AgAlSe2 (P-4m2) / evGW0@PBEsol / calculated min. direct gap: 1.753 eV [expt.: AgAlSe2 (I-42d): band gap = 2.55 eV]
ordered Sc0.5Al0.5N (R-3m), uniaxial strain ε = -2.4% along [11-20] / DFT (PBEsol) / calculated min. direct gap: 2.455 eV
Ba4MgTe5 (R-3m) / sX-LDA / calculated min. direct gap: 2.051 eV
ε-InSe / M05 / calculated min. direct gap: 2.106 eV [expt.: band gap = 1.31 eV (4 K, near-band-edge photoluminescence peak)]
wurtzite CdS (P63mc), +1.5% biaxial strain in the (0001) plane / DFT (PBEsol) / calculated min. direct gap: 1.067 eV [expt.: unstrained CdS (P63mc): band gap = 2.42 eV]
BeHg4STe4 (Imm2) / HSE06 hybrid DFT / calculated min. direct gap: 0.235 eV
Na2MoO2Se2 (C2/c), at the lattice parameters of Na2MoO2S2 / HISS (remark: doubtful: it relaxed to a cell whose proportions differ from the given one's by over 8%) / calculated min. direct gap: 2.640 eV
MgTiN2 (R-3m) / revTPSS / calculated min. direct gap: 1.462 eV